At the r2SCAN+rVV10 level, the barium lead telluride BaPbTe$_{2}$ [R$\bar{3}$m, no. 166] shows a bulk modulus B$_{0}$ of 38 GPa.

At the r2SCAN+U level, CsCu$_{3}$Co$_{4}$Ge$_{2}$O$_{12}$ [C2/m, no. 12] shows a calculated band gap E$_{g}$ of 2.17 eV.

According to DFT-r2SCAN, the indium zirconium nitride In$_{3}$Zr$_{9}$N$_{10}$ [P$\bar{3}$m1, no. 164] has a formation energy from the elements of -1.60 eV/atom.

At the DFT-r2SCAN level, neutral V$_{\mathrm{Fe}}$ in yttrium iron silicide Y$_{2}$Fe$_{3}$Si$_{6}$ [P$\bar{3}$m1, no. 164] shows a ΔM$_{tot}$ per vacancy of 1.49 μ_B.

According to RPBE, a (111)-oriented surface of LiIrAl$_{2}$ intermetallic [Fm$\bar{3}$m, no. 225] (remark: on (111), next to Al, Ir and Li) has a final-state energy E$_{FS}$ for H$_{2}$ dissociation (adjacent fragments, RPBE) of -0.37 eV.

At the DFT-HSE06 level, Na$_{2}$SrGeSb$_{2}$(PO$_{4}$)$_{6}$ [R3, no. 146] shows a calculated minimum vertical gap between the valence and conduction bands of 4.24 eV.

According to DFT-HSE06, NaBC [P6$_{3}$/mmc, no. 194] has a calculated band gap E$_{g}$ of 1.47 eV.

At the r2SCAN+U+rVV10 level, La$_{2}$Cu(SeO$_{3}$)$_{4}$ [P2$_{1}$/c, no. 14] shows a crystallographic density D$_{x}$ of 4.82 g/cm^3 and an energy relative to the most stable decomposition products of -13 meV/atom.

At the DFT-r2SCAN level, NaSr3SiS3 [P-42m] shows a magnetization M of 0.00 μB/atom.

At the DFT-HSE06 level, Cd4Te2SeS [I-4] shows a calculated minimum vertical gap between the valence and conduction bands of 1.55 eV and a calculated electronic band gap E$_{g}$ with SOC included of 1.37 eV.

According to r2SCAN+rVV10, the thallium rhenium technetium oxide Tl$_{2}$ReTc$_{3}$O$_{16}$ [P$\bar{1}$, no. 2] has a mean atomic volume of 16.2 Å3/atom.

According to DFT-r2SCAN, the scandium nickel silicide Sc$_{6}$Ni$_{15}$Si$_{7}$ [R$\bar{3}$m, no. 166] has a formation energy from the elements of -0.74 eV/atom.

Measurements on SrSO4 (celestine, Pnma) find a size of the birefringence of 0.009 (at 589 nm, gamma minus alpha). Measurements on SrSO4 (orthorhombic) find a refractive index of 1.622 (single value listed). At the HSE06, of the electrons alone, at long wavelengths level, SrSO4 [P21/c] shows a double refraction of 0.009 and a refractive index of 1.605.

According to r2SCAN+rVV10, MgS$_{2}$Br$_{4}$ [P2$_{1}$2$_{1}$2, no. 18] has a magnetization M of 0.00 μB/atom.

At the G0W0 with spin-orbit coupling level, the calcium cadmium zinc arsenide CaCdZnAs$_{2}$ [P3m1, no. 156] shows a calculated band gap E$_{g}$ of 1.00 eV.

According to r2SCAN+U, the calcium cobalt chromium oxide Ca$_{6}$CoCr$_{5}$O$_{24}$ [I$\bar{4}$m2, no. 119] has a mean atomic volume of 13.6 Å3/atom.

At the DFT-r2SCAN level, a (01$\bar{1}$2)-oriented surface of barium tungsten oxide Ba$_{3}$W$_{2}$O$_{9}$ [R$\bar{3}$c, no. 167] shows a χ (semilocal DFT) of 2.39 eV and a depth of the valence band maximum below the vacuum level in semilocal DFT of 6.32 eV.

According to DFT-r2SCAN, BiW$_{2}$S$_{4}$Cl$_{3}$ [P312, no. 149] has a mean atomic volume of 24.5 Å3/atom.

At the the study of adsorption in HSE06+D4 (starting from r2SCAN's structures) level, the Ni₂GaAlSi(01-11) surface [P3m1, trigonal] shows a H adsorption energy (HSE06+D4) of -0.39 eV.

At the DFT-r2SCAN level, He$_{\mathrm{i}}$ in CaLu$_{2}$Rh$_{2}$GeSi$_{2}$ [Cmcm, no. 63] shows an interstitial helium binding energy of -1.11 eV, an effective volume of one added helium atom of 3.1 Å^3 and a change in total cell magnetisation on addition of one helium atom of 0.00 μ_B.

At the r2SCAN+U level, the barium molybdenum oxide Ba$_{4}$Mo$_{3}$O$_{10}$ [I4/mmm, no. 139] shows a mean atomic volume of 14.6 Å3/atom.

At the r2SCAN+rVV10 level, LiTeO$_{3}$ [R3, no. 146] shows a magnetization M of 0.00 μB/atom.

At the a learned potential, at 300 K with vibrations, on a structure that the potential relaxed and DFT didn't level, the hafnium ruthenium silicide Hf$_{4}$Ru$_{5}$Si [R$\bar{3}$m, no. 166] shows a MLIP atomic volume at 300 K with phonon contributions of 16.01 Å3/atom.

At the DFT-r2SCAN level, AlSi$_{2}$C$_{2}$N [P6$_{3}$mc, no. 186] shows a G-modulus of 170 GPa and an elastic modulus of 405 GPa.

When NdAlO3 (R-3c) is measured, the density is 7030 kg/m³. According to DFT-HSE06, NdAlO3 [R-3c] has a crystallographic density D$_{x}$ of 6.90 g/cm^3 and an energy relative to the most stable decomposition products of -48 meV/atom.

At the DFT-PBEsol level, Cu$_{12}$Ni$_{2}$SiTe$_{12}$ [P1, no. 1] shows a mean atomic volume of 21.1 Å3/atom.

At the DFT-HSE06 level, PbSiO$_{4}$ [I4$_{1}$/amd, no. 141] shows a calculated minimum vertical gap between the valence and conduction bands of 1.93 eV.

According to DFT-r2SCAN, the lanthanum titanium oxide La$_{4}$Ti$_{3}$O$_{12}$ [P$\bar{1}$, no. 2] has a formation energy from the elements of -3.60 eV/atom.

According to r2SCAN+rVV10, Tl$_{3}$SbO [Cm, no. 8] has a magnetization M of 0.00 μB/atom.

Measurements on Cd(OH)2 (Cm) find a volume of 9.85 Å³/atom (diffraction). According to DFT-r2SCAN, γ-Cd(OH)$_{2}$ has a mean atomic volume of 10.0 Å3/atom.

According to r2SCAN+rVV10, Y$_{7}$N$_{6}$F$_{2}$ (0001) [R$\bar{3}$m, no. 166] has an E$_{surf}$ of 0.36 J m⁻².

According to DFT-r2SCAN, Rb$_{13}$K$_{4}$CuC$_{18}$O$_{18}$N$_{18}$ [C2, no. 5] has a mean atomic volume of 15.8 Å3/atom.